First-principles data

Formula	Space group	System	measured	Theory	Remark	Net moment [μB per atom]
tetragonal Co₂IrNi₃Ga₂	P4̄m2, #115	+1.5% isotropic strain within the (001) plane	-	r²SCAN	-	0.59
triclinic C₁₂H₃₆Cl₁₂O₆S₆Tc₃	P1̄, #2	-	-	BEEF-vdW	-	0.12
orthorhombic ScMnSi	Pnma, #62	lattice fixed to that of ScMnGe	-	r²SCAN	-	0.00
tetragonal FePt₂	I4₁/amd, #141	moments aligned ferromagnetically	-	rMS-RPBEl	-	1.29
PuZn2	Fd-3m	-	-	PBEsol+SOC	-	1.65
ZrTiMoCo	P4mm	-	-	r²SCAN	-	0.14
rhombohedral CoCu₂In₄	R3̄m, #166	-	-	HISS	-	0.21
L10 NiFe	P4/mmm	-	Fe0.5Ni0.5 (alloy, Fm-3m): saturation moment per atom 1.65 μB (magnetisation)	r²SCAN	not the ground state	0.07
Rb3CrTe4	I-43m	-0.5% biaxial strain in the (001) plane	-	WC	-	0.13
orthorhombic FeCo₆Ni₂	Immm, #71	-	-	r²SCAN	doubtful: two programs disagree under PBEsol	1.68
tetragonal CrCo₂PdN	P4/mmm, #123	+0.8% [001] uniaxial strain	-	PBEsol	-	0.86
NiSeO3	Pnma	-	-	HSE06	not the ground state	0.40
tetragonal Mg₂Co₂Sn	P4/mbm, #127	-	-	r²SCAN	-	0.49
orthorhombic CoAg₂CuSn₂	Immm, #71	-	-	r²SCAN	not the ground state	0.20
rhombohedral Mn₄Co₈Sn₃Si	R3̄m, #166	-	-	PBEsol	-	1.25
cubic HfFeCoIn	F4̄3m, #216	lattice fixed to that of TiFeCoIn	-	LDA	-	0.00
tetragonal CaRhCoP₂	I4̄m2, #119	under biaxial strain of +1.5% in the (100) plane, other dimensions fixed	-	r²SCAN	-	0.22
orthorhombic MnAu₅	Cmmm, #65	-	-	LAK	-	0.74
tetragonal Co₇Ga	I4/mmm, #139	-	-	PBEsol	-	1.22
monoclinic V₂Hf₂O₇	C2/m, #12	-	-	PBEsol	-	0.36
rhombohedral Fe₃Ni	R3̄m, #166	-	-	MS0	-	2.21
monoclinic FePdNi	C2/m, #12	-	-	AM05+SOC	-	1.25
Ni3Mn3Ga2	Pmmm	-	-	r²SCAN	not the ground state	1.58
tetragonal W₂FeB₂	P4/mbm, #127	+0.5% [001] uniaxial strain	-	TPSS	-	0.35